Computed values

Measurements on SSeSn (alloy, P-3m1) find a band gap of 1.59 eV (nanostructure, diffuse reflectance). With PBE+D3(BJ), we obtain for Janus SSeSn in P3m1, no. 156 (+2.4% biaxial strain in the (0001) plane, other dimensions held) a theoretical band gap of 0.68 eV.
Calculations on Al2LaLuO6 in P4/mmm, no. 123 (at 7.5 GPa) with DFT-r2SCAN yield an electron effective mass of 0.50 electron masses.
With DFT-PBEsol, we obtain for AgAl in R-3m (+2.4% biaxial strain in the (0001) plane) a volume of 16.8 Å³ per atom.
Calculations on CrCuGaMn in P4mm, no. 99 (at 12 GPa) with DFT-PBEsol yield a magnetic moment of 0.00 μB per atom.
Calculations on Al2CoRu in P4/mmm, no. 123 (at 6 GPa) with PET-OMat-S (machine-learned potential) yield a volume of 12.3 Å³ per atom.
With optB88-vdW, we obtain for AlIn3N4 in R3m, no. 160 a theoretical smallest direct gap of 0.276 eV.
Calculations on NbPtSe4 in P2/m, no. 10 (at 1 GPa) with PBE+D3(BJ) yield a volume of 20.9 Å³ per atom.
Experimentally, GaNbO4 (C2) has a volume of 12.59 Å³/atom (diffraction). With MACE-MPA-0 (machine-learned potential), we obtain for GaNbO4 in Pmc21 a volume of 12.8 Å³ per atom.
With r²SCAN+rVV10, we obtain for Al3Co2CuW2 in Pmmm, no. 47 (+1.5% biaxial strain in the (100) plane) a density of states within about 0.2 eV of the Fermi level of 0.795 states/eV per atom.
Calculations on Ni3Sb in Pm-3m with SevenNet-l3i5 (machine-learned potential) yield a longitudinal speed of sound in a polycrystal of 5.019 km/s, a transverse speed of sound in a polycrystal of 2.429 km/s and an elastic Debye temperature of 346.4 K.
Calculations on tetragonal BaTiO3 in P4mm (-1% biaxial strain in the (001) plane) with DFT-PBEsol yield an energy relative to the unstrained cell of 2.553 meV/atom and a mean in-plane stress, positive in tension of -3.078 GPa.
With DFT-r2SCAN, we obtain for CuNb3 in Pm-3m, no. 221 a volume of 16.5 Å³ per atom.